According to DFT (PBE), a 2D sheet of indium monobromide has a calculated smallest valence-to-conduction band gap at the same k-point of 2.432 eV.
At the HSE06@PBE level, tetragonal GeHf3O8 in P-4m2 (on the lattice of Hf3ZrO8) shows a calculated smallest valence-to-conduction band gap at the same k-point of 2.176 eV.
According to PBE+D4, tetragonal Al2LaLuO6 in I-42m (+2% biaxial strain in the (001) plane) has a calculated smallest valence-to-conduction band gap at the same k-point of 4.017 eV.
According to HSEsol, trigonal O9Pb2SnZr3 in P-3m1 (on the lattice of Pb2SnTi3O9) has a calculated smallest valence-to-conduction band gap at the same k-point of 2.950 eV.
At the PW91 level, wurtzite CuCl in P63mc (-0.5% biaxial strain in the (0001) plane) shows a calculated smallest valence-to-conduction band gap at the same k-point of 0.947 eV. Measurements on unstrained CuCl (F-43m) find a band gap of 3.4 eV (direct).
At the GW (G0W0@LDA) level, orthorhombic LN in Amm2 shows a calculated smallest valence-to-conduction band gap at the same k-point of 5.095 eV. Experiment gives LiNbO3 (R3c) a smallest direct gap of 4.12 eV (optical absorption).
At the DFT (LDA) level, InGaAlSb3 in Imm2 shows a calculated smallest valence-to-conduction band gap at the same k-point of 0.289 eV.
At the optB88-vdW+U level, SnZnO2 in P4mm (at 3 GPa) shows a calculated smallest valence-to-conduction band gap at the same k-point of 1.639 eV.
According to HSEsol, trigonal C2PtRb2 in P-3m1 (on the lattice of K2PtC2) has a calculated smallest valence-to-conduction band gap at the same k-point of 1.866 eV.
At the GLLB-SC level, Al3P2As in C222 (+1.6% biaxial strain in the (001) plane) shows a calculated smallest valence-to-conduction band gap at the same k-point of 2.401 eV.
At the SCAN level, In2SeS in R3m (+1.5% biaxial strain in the (0001) plane) shows a calculated smallest valence-to-conduction band gap at the same k-point of 0.471 eV.
At the PBE+D3(BJ) level, orthorhombic hafnium nitride bromide in Pmmn (at 4 GPa) shows a calculated smallest valence-to-conduction band gap at the same k-point of 2.115 eV.
According to GW (G0W0@PBE), trigonal magnesium silicon nitride in P3m1 (at 3 GPa) has a calculated smallest valence-to-conduction band gap at the same k-point of 2.950 eV. In experiments on MgSiN2 (Pna21), the smallest direct gap is 6.35 eV (film, optical transmittance).
At the WC level, orthorhombic ordered Na0.5Li0.5MgF3 in Amm2 (+1% biaxial strain in the (100) plane) shows a calculated smallest valence-to-conduction band gap at the same k-point of 7.007 eV.
At the SCAN level, a 2D sheet of ordered InSe0.75S0.25 (+0.8% biaxial strain in its plane) shows a calculated smallest valence-to-conduction band gap at the same k-point of 1.808 eV.
At the HSE06@PBE level, monoclinic ordered Ge1.5Si1.5N4 in Pm (-2.25% uniaxial strain along [010], other dimensions held) shows a calculated smallest valence-to-conduction band gap at the same k-point of 5.061 eV.
At the DFT (PBE) level, orthorhombic ordered AlSb0.75As0.25 in Amm2 (+0.8% biaxial strain in the (001) plane) shows a calculated smallest valence-to-conduction band gap at the same k-point of 0.369 eV.
According to hybrid DFT (HSE06), B1 gallium(III) nitride has a calculated smallest valence-to-conduction band gap at the same k-point of 4.115 eV. In experiments on GaN (hexagonal, P63mc), the band gap is 3.45 eV.
At the HSE06@PBE level, CsO3Cl in Pmn21 (+3% biaxial strain in the (100) plane) shows a calculated smallest valence-to-conduction band gap at the same k-point of 7.055 eV.
According to GW (G0W0@PBE), InGaP2 in P3m1 (+4.5% biaxial strain in the (0001) plane, other dimensions held) has a calculated smallest valence-to-conduction band gap at the same k-point of 0.757 eV. In experiments on unstrained Ga0.5In0.5P (alloy, F-43m), the band gap is 1.9 eV (298 K, direct, disordered, lattice-matched to GaAs, spectroscopic ellipsometry).
At the HSE06+D3(BJ) level, hexagonal tin monocarbide in P63mc (started as P63mc (form 2)) shows a calculated smallest valence-to-conduction band gap at the same k-point of 1.484 eV.
At the GW (G0W0@PBE) level, HfTiO4 in I-4m2 shows a calculated smallest valence-to-conduction band gap at the same k-point of 4.386 eV.
At the hybrid DFT (HSE06) level, hexagonal table salt in P63mc (on the lattice of AgCl) shows a calculated smallest valence-to-conduction band gap at the same k-point of 6.422 eV. Experiment gives unstrained NaCl (rocksalt, Fm-3m) a band gap of 8.4 eV (80 K, direct, Γ15(3/2)-Γ1 interband threshold, optical absorption).
According to DFT (LDA), tetragonal ordered Ba0.5Sr0.5WO4 in I-4 (+0.75% biaxial strain in the (001) plane) has a calculated smallest valence-to-conduction band gap at the same k-point of 4.359 eV.